First-principles data

Task: estimate the r²SCAN result for chalcopyrite ZnSiAs<sub>2</sub> (I-42d, tetragonal).
Answer: formation energy -0.3 eV atom⁻¹
As measured, ZnSiAs2 (I-42d) has a formation enthalpy of -92.9 kJ/mol.

Task: estimate the r²SCAN+rVV10 result for stannite Cu2HgGeS4 (I-42m).
Answer: formation energy -0.4 eV atom⁻¹

Q: What does r²SCAN give for K<sub>2</sub>Bi<sub>2</sub>Ta<sub>2</sub>WO<sub>12</sub> (Pc, monoclinic) (spin-unpolarized)?
A: The formation energy is -2.4 eV atom⁻¹.

Task: estimate the r²SCAN result for Sr<sub>3</sub>SbAs (R-3, rhombohedral).
Answer: formation energy -1.2 eV atom⁻¹

Q: What does r²SCAN+rVV10 give for BaPb<sub>3</sub>Cl<sub>8</sub> (I4/mmm, tetragonal)?
A: The formation energy is -1.8 eV atom⁻¹.

Q: What does HSE06 give for Zn2TiO4 (Imma)?
A: The formation energy is -2.2 eV atom⁻¹.
When Zn2TiO4 (Fd-3m) is measured, the formation enthalpy is -1650 kJ/mol (298 K).

Q: What does r²SCAN give for BeSiAs<sub>2</sub> (P-4m2, tetragonal)?
A: The formation energy is -0.3 eV atom⁻¹.

Task: estimate the r²SCAN result for Ba<sub>3</sub>Au<sub>2</sub>O<sub>6</sub> (C2/m, monoclinic).
Answer: formation energy -1.7 eV atom⁻¹

Task: estimate the r²SCAN result for Pd<sub>2</sub>AuTl (I4/mmm, tetragonal).
Answer: formation energy -0.2 eV atom⁻¹

Q: What does r²SCAN+rVV10 give for BeInPO<sub>4</sub> (Pna2<sub>1</sub>, orthorhombic)?
A: The formation energy is -2.4 eV atom⁻¹.

Q: What does r²SCAN give for LiIrSe2 (P-3m1)?
A: The formation energy is -0.8 eV atom⁻¹.

Q: What does r²SCAN+rVV10 give for yavapaiite-type BaTi(PO<sub>4</sub>)<sub>2</sub>?
A: The formation energy is -3.0 eV atom⁻¹.

Task: estimate the r²SCAN result for LaVGe<sub>3</sub> (P6<sub>3</sub>/mmc, hexagonal).
Answer: formation energy -0.6 eV atom⁻¹

Q: What does r²SCAN+rVV10 give for Rb<sub>2</sub>TeS<sub>2</sub> (Imm2, orthorhombic)?
A: The formation energy is -1.0 eV atom⁻¹.

Q: What does r²SCAN give for LaNi<sub>4</sub>Al (Cmmm, orthorhombic)?
A: The formation energy is -0.4 eV atom⁻¹.
Measurements on LaNi4Al (P6/mmm) find a formation enthalpy of -58.6 kcal/mol (aluminum solution calorimetry).

Q: What does r²SCAN give for CuZn<sub>2</sub>ScS<sub>4</sub> (R3m, rhombohedral)?
A: The formation energy is -1.2 eV atom⁻¹.

Task: estimate the r²SCAN+D4 result for BiAl2Te2 (R-3m).
Answer: formation energy -0.3 eV atom⁻¹

Q: What does r²SCAN+rVV10 give for TiNF (P4/nmm, tetragonal)?
A: The formation energy is -2.4 eV atom⁻¹.

Task: estimate the r²SCAN result for Ca<sub>2</sub>PdH<sub>4</sub> (I4/mmm, tetragonal).
Answer: formation energy -0.6 eV atom⁻¹

Task: estimate the r²SCAN result for Yb<sub>3</sub>InP (P4/mmm, tetragonal).
Answer: formation energy -0.9 eV atom⁻¹

Task: estimate the r²SCAN result for perovskite SmScO<sub>3</sub>.
Answer: formation energy -3.8 eV atom⁻¹

Task: estimate the r²SCAN result for Sr<sub>5</sub>Ga<sub>5</sub>Si<sub>3</sub>H<sub>2</sub> (R3m, rhombohedral).
Answer: formation energy -0.6 eV atom⁻¹

Task: estimate the r²SCAN result for YIr<sub>2</sub> (P6<sub>3</sub>/mmc, hexagonal).
Answer: formation energy -0.9 eV atom⁻¹
When YIr2 (Fd-3m) is measured, the formation enthalpy is -178.2 kJ/mol (powder, direct synthesis calorimetry at 1473 K).

Task: estimate the r²SCAN+rVV10 result for Cs2Pb3 (R-3).
Answer: formation energy -0.3 eV atom⁻¹

Task: estimate the HSE06+D3 result for YIn<sub>2</sub>AsSe<sub>3</sub> (P3m1, trigonal).
Answer: formation energy -1.1 eV atom⁻¹

Q: What does r²SCAN give for RbRh<sub>2</sub>P<sub>2</sub> (I4/mmm, tetragonal)?
A: The formation energy is -0.9 eV atom⁻¹.

Q: What does PBEsol give for Pd<sub>2</sub>As (Fm-3m, cubic)?
A: The formation energy is -0.3 eV atom⁻¹.

Q: What does r²SCAN give for LiAcSbH (P3m1, trigonal)?
A: The formation energy is -1.1 eV atom⁻¹.

Task: estimate the r²SCAN+rVV10 result for LaCuSb<sub>2</sub> (Cmcm, orthorhombic).
Answer: formation energy -0.7 eV atom⁻¹

Task: estimate the PBEsol result for MgHf<sub>2</sub>RuRh<sub>2</sub> (P4/mmm, tetragonal).
Answer: formation energy -0.8 eV atom⁻¹

Task: estimate the r²SCAN result for LaIrAs (I4<sub>1</sub>md, tetragonal).
Answer: formation energy -1.2 eV atom⁻¹

Task: estimate the r²SCAN result for AcOBr (P4/nmm, tetragonal).
Answer: formation energy -3.3 eV atom⁻¹